r²SCAN0 run on AlSc2GaN4 [P2/m, #10] finished: calculated min. direct gap = 3.367 eV
PET-OMAD-S (machine-learned potential) run on Sn3SeTe2 [P-3m1, #164] finished: min. optical phonon freq. at Γ (imag. as negative) = 30.15 1/cm
PET-OMat-S (machine-learned potential) run on chalcopyrite ZnSnAs2 [I-42d] finished: mean atomic volume = 26.3 Å3/atom [measured: volume 25.04 Å³/atom (diffraction)]
PBE run on ε-FeSi [P213], +2% biaxial strain in the (111) plane finished: strain energy per atom = 12.21 meV per atom, average in-plane stress (σxx + σyy)/2 (tensile > 0) = 8.726 GPa
MACE-MPA-0+D3(BJ) (machine-learned potential) run on GaIn2YO6 [R3, #146] finished: bulk modulus K = 154 GPa
PBEsol run on NbTaMgO6 [P-42_1m, #113], biaxially strained by +3% in the (100) plane, cell otherwise fixed (remark: doubtful) finished: average electron effective mass = 1.71 m0
PBEsol run on Mg3P2 [P-3m1, #164] finished: min. optical phonon freq. at Γ (imag. as negative) = 162.2 1/cm, average ε∞ = 9.302, static refractive index n(0) averaged over directions = 3.050
r2SCAN run on GaIn3N4 [P6_3mc, #186] (remark: doubtful: it includes the strain energy of another functional's geometry) finished: ΔE (vs. Pm phase) = -18.19 meV per atom
r²SCAN+rVV10 run on ZrHfCaSrO6 [F-43m, #216], at 3 GPa finished: calculated Eg = 4.09 eV
PBEsol run on YTaO4 [I-4m2], +1.6% biaxial strain in the (001) plane finished: mean atomic volume = 14.8 Å3/atom [measured: unstrained YTaO4 (P2/c): volume 12.21 Å³/atom (diffraction)]
r2SCAN run on HfS [P63mc] finished: mean atomic volume = 20.8 Å3/atom
PBE run on NbTaN2 [P-6, #174], (0001) biaxial strain, ε = -1.6% finished: a-axis length = 5.152 angstrom, length of lattice vector c = 5.882 angstrom, D_calc = 11.12 g/cm3, average nearest-neighbour interatomic distance = 2.077 angstrom, minimum first-shell coordination distance d_min of Ta = 2.153 angstrom, first-shell Ta bond distance (max.) = 2.161 angstrom